Simulation summary

We ran PBEsol on a 2D slab of GaS and found that its average in-plane Young's modulus of the sheet is 81.64 N/m.
We ran WC on trigonal VNbC [P3m1, no. 156] and found that its DOS within ~0.2 eV of EF is 0.589 states/eV per atom.
When tetragonal GaIn5As6 [P-4m2, no. 115] (at 0.5 GPa) is calculated with r2SCAN, the cell parameter a is 4.254 Å, the unit-cell edge length c is 18.09 Å, the crystal density is 5.548 g cm⁻³, the average distance from each atom to its closest neighbor is 2.596 Å, the minimum first-shell coordination distance d_min of In is 2.627 Å and the maximum first-shell bond length around indium is 2.633 Å.
When C40 TaGe2 (+0.75% biaxial strain in the (0001) plane) is calculated with PBEsol, the cell parameter a is 4.981 Å, the unit-cell edge length c is 6.722 Å, the crystal density is 11.25 g cm⁻³, the average distance from each atom to its closest neighbor is 2.656 Å, the minimum first-shell coordination distance d_min of Ge is 2.651 Å and the maximum first-shell bond length around germanium is 2.897 Å. Experiment gives unstrained TaGe2 (CrSi2 type, P6222) a = 4.943 Å and a density of 11.28 g/cm³ (pycnometric).
We ran rigid-ion Morse (force field) on orthorhombic TiZrO4 [Cmmm, no. 65] (+2.4% biaxial strain in the (001) plane) and found that its strain energy per atom is 18.48 meV/atom and its mean biaxial stress (tension positive) is 10.26 GPa.
We ran r²SCAN+rVV10 on orthorhombic Mo3WSe8 [Pmm2, no. 25] (remark: doubtful: two programs disagree under rev-vdW-DF2) and found that its harmonic mean of the directional hole effective masses is 0.915 m0.
We ran HSE06 on trigonal In2Zn3S6 [P3m1, no. 156] (+2.25% uniaxial strain along [1-100], other dimensions held) and found that its calculated smallest direct gap is 0.753 eV. In the lab, unstrained In2Zn3S6 (P3m1) shows a band gap of 2.8 eV (optical absorption).
We ran r2SCAN on Ga4As3Bi [Pmm2] and found that its volume is 24.8 Å^3/atom.
We ran revTPSS on trigonal HfZr2Ba3O9 [P-3m1, no. 164] (remark: doubtful: it includes the strain energy of another functional's geometry) and found that its formation energy is -3.39 eV/atom.
We ran SevenNet-l3i5 (machine-learned potential) on tetragonal RuNi [P4/mmm, no. 123] and found that its lowest Γ-point phonon frequency excluding acoustic modes (imaginary reported as negative) is 135.7 1/cm.
When FePtPdNi [Pmm2] (+3.6% biaxial strain in the (001) plane) is calculated with MACE-MPA-0 (machine-learned potential), the volume is 14.1 Å^3/atom.
We ran PBEsol on VNbCN [P4/mmm] (-1.2% biaxial strain in the (001) plane) and found that its lattice strain Δd/d0 of the (001) planes is 0.486 %.